DFT results

As measured, BaFe2Se3 (Pnma) has a Debye temperature of 435 K (powder, from Debye-model fit to temperature dependence of 57Fe centre shift, Mössbauer centre shift). Calculations on BaFe2Se3 (Pnma) with RPBE yield a longitudinal elastic wave velocity of 2.69 km/s, a v<sub>T</sub> of 1.43 km/s and a Θ<sub>D</sub> of 152 K.

As measured, TbB2 (P6/mmm) has a = 3.29, c = 3.878 Å (AlB2 type). With B3LYP, we obtain for TbB2 (P6/mmm) a unit-cell edge length a of 3.316 Å and a unit-cell edge length c of 3.932 Å.

With PET-OMATPES (a learned potential that was trained on r²SCAN), at its own relaxed structure and not DFT's, we obtain for Ti2Ag (I4/mmm) a cell volume per atom of 17.1 Å3/atom.

Experiment gives FeSb2S4 (Pnma) a formation enthalpy of -256.2 kJ/mol (298.15 K, critical compilation of equilibrium and calorimetric data). Calculations on berthierite (FeSb<sub>2</sub>S<sub>4</sub>) with HSE06, corrected for spin-orbit coupling yield an E<sub>f</sub> of -0.40 eV/atom.

With optB86b-vdW, we obtain for CrP4 (C2/c) a cell volume per atom of 14.9 Å3/atom.

Calculations on MnP-type IrSi with r²SCAN+D3 yield a net magnetization of 0.00 Bohr magnetons per atom.

With revPBE, we obtain for BaGa<sub>2</sub>Ge<sub>2</sub>O<sub>8</sub> (P2<sub>1</sub>/c) a unit-cell edge length a of 8.951 Å, a lattice constant b of 10.160 Å, a unit-cell edge length c of 9.620 Å and a β angle of 90.37 °.

Experiment gives UO2 (Fm-3m) a formation enthalpy of -259.2 kcal/mol (fcc cubic). Calculations on cubic UO<sub>2</sub> with BEEF-vdW, with its ensemble's spread yield an E<sub>f</sub> of -3.35 eV/atom.

Calculations on calcite-type FeBO<sub>3</sub> (R-3c) with optB86b-vdW yield a computed VBM–CBM gap of 0.77 eV.

In experiments on Na2MoO4 (Fd-3m), the optical gap is 4.57 eV (absorption edge from [F(R)hv]^2 plot, UV-Vis diffuse reflectance). With rev-vdW-DF2, we obtain for α-Na<sub>2</sub>MoO<sub>4</sub> a computed VBM–CBM gap of 4.35 eV.

With PBE0, we obtain for FePS<sub>3</sub> (C2/m) (after r2SCAN+rVV10 structural relaxation) a computed VBM–CBM gap of 3.39 eV.

With r²SCAN+D3, we obtain for L12 LuPd<sub>3</sub> an E<sub>f</sub> of -0.93 eV/atom.

With BEEF-vdW, we obtain for ZrGeO4 (I41/a) a polycrystalline shear modulus G of 84.6 GPa, an orientation-averaged Young's modulus of 222 GPa, an orientation-averaged Poisson's ratio of 0.312, a C<sub>11</sub> of 374 GPa, a C<sub>12</sub> of 158 GPa and a C<sub>13</sub> of 120 GPa.

As measured, ZnGeP2 (I-42d) has a formation enthalpy of -96.7 kJ/mol. With PBE0, we obtain for chalcopyrite ZnGeP<sub>2</sub> an E<sub>f</sub> of -0.29 eV/atom.

In the lab, As2S3 (P21/c) shows a = 4.263, b = 9.606, c = 12.184 Å (monoclinic alpha (orpiment), 300 K, P21/c setting, synchrotron powder XRD, on the paper's own axes). With OFR2, we obtain for orpiment (As<sub>2</sub>S<sub>3</sub>) a unit-cell edge length a of 4.256 Å, a lattice constant b of 9.795 Å, a unit-cell edge length c of 12.174 Å and a β angle of 109.99 °.

As measured, CoSi2 (Fm-3m) has a = 5.365 Å (300 K). With vdW-DF2, we obtain for fluorite-type CoSi<sub>2</sub> a unit-cell edge length a of 5.473 Å.